First-principles data

When ScTiCu4InGa [No. 123] is calculated with PBEsol+DMFT, the maximum PM-phase persistent d-shell moment is 0.637 μB, the max. d-shell μ_inst is 1.743 μB and the mass enhancement m*/m is 1.396.

When a neutral Ti vacancy (next to 4 Ge and 6 Si) in Ti3TaGe2Si6 [C222] (48-atom cell) is calculated with PBEsol, the average DOS within approximately ±0.4 eV of the Fermi level is 0.310 states/eV per atom.

We ran PBEsol on tin replacing silicon (Sn(Si)) in Ti3SiN2 [No. 194] (1 in 8) and found that its ΔE_sub is 0.92 eV.

We ran r2SCAN+SOC on substitutional rubidium on the potassium site in K₂SrCd₂O₄ (potassium strontium cadmium oxide) [C2/m] (1/6 substitution) and found that its ΔE_sub is 0.16 eV.

When the neutral copper interstitial (Cu(i)) in PbCdBr2I2 [No. 12] (36-atom cell, from the pure elements) is calculated with vdW-DF2 (remark: doubtful: it includes the strain energy of another functional's geometry), the E_f is 2.11 eV.

When Y2Sc4Ge3O2 [I4/mmm] is calculated with SevenNet-0 (machine-learned potential), the polycrystalline shear modulus in the Voigt-Reuss-Hill approximation is 30.60 GPa, the isotropic Young's modulus in the Voigt–Reuss–Hill (VRH) scheme is 81.61 GPa, the C11 is 129.5 GPa, the C12 is 81.97 GPa, the C13 is 53.77 GPa and the C33 is 108.7 GPa.

When a neutral hafnium vacancy (V(Hf)) (next to 3 C and 3 N) in Hf6C3N2O [No. 2] (36-atom cell) is calculated with r2SCAN, the average DOS within approximately ±0.4 eV of the Fermi level is 0.200 states/eV per atom.

We ran r2SCAN on CaNi2SiAs [I4mm] and found that its lattice parameter a is 3.994 Å, its lattice parameter c is 9.765 Å, its ρ is 5.552 g/cm³, its ⟨d_NN⟩ is 2.455 Å and its shortest interatomic distance d_min is 2.279 Å.

We ran PBEsol on La2GaN3(001) surface [No. 15] (5.9 Å film) and found that its surface energy is 1.37 J/m^2.

We ran PBEsol on ZnAs2 [P21/c] and found that its heat of formation is -0.10 eV atom⁻¹. Experimentally, ZnAs2 (P21/c) has a formation enthalpy of -73.61 kJ/mol (emf of a molten-salt cell).

When the (10-10) surface of PtAgBi2 [P-3m1] (3.8 Å film) is calculated with HSE12 (remark: doubtful), the work function φ is 4.52 eV.

We ran HSE06 on ordered YSc2.5In0.5N4 [No. 12] and found that its calculated maximum gap around the Fermi energy is 1.388 eV and its calculated HOMO-LUMO gap is 1.388 eV.

When HfPt6Ga [P4/mmm] is calculated with r2SCAN, the calculated E_gap is 0.00 eV.

When platinum replacing nickel (Pt(Ni)) in TiCoNiCu [No. 216] (1 in 8) is calculated with PBEsol, the average DOS within approximately ±0.4 eV of the Fermi level is 0.606 states/eV per atom.

We ran PET-OMat-S (machine-learned potential) on TiCo2P2 [No. 164] and found that its average volume per atom is 13.1 Å³ per atom.

We ran PBEsol on a substitutional palladium atom (Pd(Cr)) (12-fold site) in δ-Cr (1 in 32) and found that its ΔE_sub is 0.43 eV.